r2SCAN gives SrInN (Cmcm) (spin polarisation off) a cell volume per atom of 20 Å³ per atom.

r2SCAN gives Fe24AsSe3S20 (Cmm2) a cell volume per atom of 20 Å³ per atom.

r2SCAN predicts that HfWN3 (Pnma) has a cell volume per atom of 10 Å³ per atom.

r²SCAN+U predicts that Ni2FeSbO6 (Pna21) has a cell volume per atom of 11 Å³ per atom.

r2SCAN predicts that Cu2VO5 (P21/c) has a cell volume per atom of 11 Å³ per atom.

r²SCAN+rVV10 gives Ti3Te2 (I4/mmm) a cell volume per atom of 22 Å³ per atom.

r²SCAN+rVV10 gives AgBi2TaS6 (Pmc21) a cell volume per atom of 23 Å³ per atom.

r2SCAN gives YAu3O6 (C2/m) a cell volume per atom of 13 Å³ per atom.

r2SCAN gives CoGaGe (R-3m) a cell volume per atom of 15 Å³ per atom.

r2SCAN gives V2O5 (P4/n) a cell volume per atom of 13 Å³ per atom. In the lab, V2O5 (Pmmn) shows a volume of 12.91 Å³/atom (diffraction).

r2SCAN predicts that Mn2SnBi (Pnma) has a cell volume per atom of 23 Å³ per atom.

r2SCAN gives TaV2In (Cmcm) a cell volume per atom of 17 Å³ per atom.

r2SCAN predicts that Nb2V5Cu3 (P-3m1) has a cell volume per atom of 14 Å³ per atom.

r2SCAN gives AgGaAl2 (R-3m) a cell volume per atom of 17 Å³ per atom.

r²SCAN+rVV10 predicts that FrMoO3F (Cmm2) has a cell volume per atom of 17 Å³ per atom.

r2SCAN gives PdVSe4 (R-3m) a cell volume per atom of 23 Å³ per atom.